Crystal; Space group; Method; Result; lab value
cubic Ta4C3; Pm-3m; r²SCAN; "mass per unit volume 14.56 g/cm^3; energy above the convex hull of competing phases 180 meV per atom; crystal binding energy relative to isolated atoms 8.34 eV/atom; DOS at EF 0.51 per eV per atom"; -
cubic Hg3Sb2Se6; I-43m; an optimally tuned hybrid (PBE-based, with a spin-orbit correction); calculated Eg^dir − Eg (optimally tuned hybrid) 0.00 eV; -
hexagonal LaPtP; P63/mmc; optB86b-vdW; magnetic moment per atom 0.00 μ_B/atom; -
rhombohedral PbSnO3 (lead metastannate); R-3; HSE06; calculated lowest direct bandgap 4.40 eV; PbSnO3 (Fd-3m): band gap 2.8 eV (powder, UV-vis diffuse reflectance)